DFT results

ScInN2(110) in P4/mmm (t_film = 9.2 Å) was studied in LDA, where its ionization potential equals 4.0 eV.

Within rev-vdW-DF2, a sheet of gamma-GaSe in R3m (1 layer) is found to have an ionization potential of 6.0 eV. Experiment gives GaSe (P-6m2) an ionisation energy of 5.4 eV (ultraviolet photoemission in ultrahigh vacuum).

Within r2SCAN, the (11-20) surface of KInS2 in R-3m (5.8 Å film) is found to have an ionization potential of 4.8 eV.

Within HSEsol, Cs2LiVS4(100) in Fddd (t_film = 7.3 Å) is found to have an ionization potential of 3.8 eV.

alpha-cristobalite SiO2(001) in P41212 (t_film = 10.7 Å) was studied in PBE, where its ionization potential equals 8.1 eV. In the lab, SiO2 (amorphous) shows an ionisation energy of 9.4 eV.

Within HSE06@PBE, NaSbO2(001) in C2/c (t_film = 6.6 Å) is found to have an ionization potential of 5.5 eV.

Within r2SCAN, a Va_S⁰ center (site 2 of 2) in a sheet of Al4TeSeS2 (32-atom supercell) (remark: doubtful) is found to have an ionization potential of 5.6 eV.

The (100) surface of Cd3S2Se in Imm2 (8.4 Å film) was studied in HSE06, where its ionization potential equals 6.5 eV.

Within PBE, α-GeTe(11-20) in R3m (t_film = 6.3 Å) is found to have an ionization potential of 4.9 eV.

The (110) surface of TlPbI3 in Cmcm (4.4 Å film) was studied in HSE03, where its ionization potential equals 6.5 eV.

A Se_S center in a sheet of GaS (1-in-18 replacement) was studied in PBE, where its ionization potential equals 6.3 eV.

The (11-20) surface of Pb3Si5 in R3m (4.3 Å film) was studied in LDA, where its ionization potential equals 4.6 eV.

MgZn2O3(010) in Cmc21 (t_film = 17.0 Å) was studied in r2SCAN, where its ionization potential equals 6.4 eV.

Within r2SCAN, half-Heusler YPtBi(110) (t_film = 11.9 Å) is found to have an ionization potential of 3.7 eV.

A 2D sheet of In3GaSe4 in Pm (layer number N = 1) was studied in HSE06 (remark: doubtful), where its ionization potential equals 6.4 eV.

A thin film exposing the (10-10) face of Al6C3SeS2 (approximately 10 Å in thickness, {11-20}-oriented in the parent hexagonal frame, gallium in place of the outermost aluminum) was studied in SCAN, where its ionization potential equals 5.2 eV.

Within r2SCAN, the (11-20) surface of GaSbP6 in R3m (7.3 Å film) is found to have an ionization potential of 5.2 eV.

Li2HfN2(10-11) in P-3m1 (t_film = 10.0 Å) was studied in optB88-vdW, where its ionization potential equals 3.7 eV.

Within PBE0@PBE, Tl3Cl2I(11-20) in P-6m2 (t_film = 4.6 Å) is found to have an ionization potential of 6.3 eV.

Within HSE06@PBE, a sheet of Ge5SiAsP5 in Cm (2 layers) (remark: doubtful) is found to have an ionization potential of 5.3 eV.

A 2D sheet of GeS was studied in HSE03, where its ionization potential equals 5.4 eV.

The (100) face of rutile (TiO2) (t_film = 6.9 Å) was studied in HSEsol, where its ionization potential equals 8.9 eV. Experimentally, TiO2 (P42/mnm) has an ionisation energy of 7.57 eV (single crystal, (001) face, UPS work function plus XPS valence-band edge).

Within PBEsol, In3GaP4(010) in Cm (t_film = 10.2 Å) is found to have an ionization potential of 5.2 eV.

GeZrO4(010) in Cmmm (t_film = 13.4 Å) was studied in r2SCAN+rVV10, where its ionization potential equals 7.7 eV.

Within PBEsol, the (11-20) surface of GaAlNP in P3m1 (6.9 Å film) is found to have an ionization potential of 5.3 eV.

A 2D sheet of 4H-SnS2 in P63mc (4-layer slab) was studied in PBE+D3(BJ) (remark: doubtful), where its ionization potential equals 6.6 eV. In the lab, SnS2 (P-3m1) shows an ionisation energy of 6.44 eV (single crystal, 300 K, slight surface contamination, possible band bending, XPS).

Within r2SCAN+rVV10, a 2D sheet of Li4OI2 in I4/mmm (layer number N = 1) is found to have an ionization potential of 6.3 eV.

The (11-20) surface of MgZnO2 in P3m1 (6.5 Å film) was studied in HSE06@PBE, where its ionization potential equals 7.3 eV.

Within PBEsol, ZrS2(100) in Pca21 (t_film = 9.6 Å) is found to have an ionization potential of 4.2 eV. When ZrS2 (P-3m1) is measured, the ionisation energy is 6.9 eV (single crystal, (001) face, photoemission threshold).

zincblende BeS(110) (t_film = 5.2 Å) was studied in PBE, where its ionization potential equals 6.5 eV.

Within PBEsol, the (11-20) surface of InBPSb in P3m1 (7.8 Å film) is found to have an ionization potential of 4.8 eV.

Zn5SSe2Te2(11-20) in R3m (t_film = 4.1 Å) was studied in PBE, where its ionization potential equals 5.7 eV.